DFT results

When WSeS (P3m1) is measured, the optical gap is 1.9 eV (film, 1 layer, 0 K, photoluminescence). With GFN1-xTB (tight binding), we obtain for WSeS (space group P-3m1) (+2.4% uniaxial strain along [1-100]) a theoretical band gap of 0.96 eV.